Simulation summary

Compound  Symmetry  Method  Result  expt.
cubic perovskite thallium manganese chloride  Pm-3m, no. 221  LAK  orientation-averaged shear modulus G 18.7 GPa; E (polycrystalline average) 48.6 GPa; isotropic Poisson's ratio 0.302; elastic constant C11 67.6 GPa; elastic constant C12 27.7 GPa; elastic constant C13 27.7 GPa  -
orthorhombic calcium metagermanate perovskite  -  revTPSS  atomic volume 11 Å³ per atom  volume 10.32 Å³/atom (diffraction)
FeGe(OH)6  P1  PBE0  calculated E_g (direct) 4.25 eV  -
K2O2 (potassium peroxide)  Cmce, no. 64  PBEsol  a 6.665 Å; cell length b 6.915 Å; lattice parameter c 6.420 Å  a = 6.736, b = 7.001, c = 6.479 Å (diffraction, on the paper's own axes)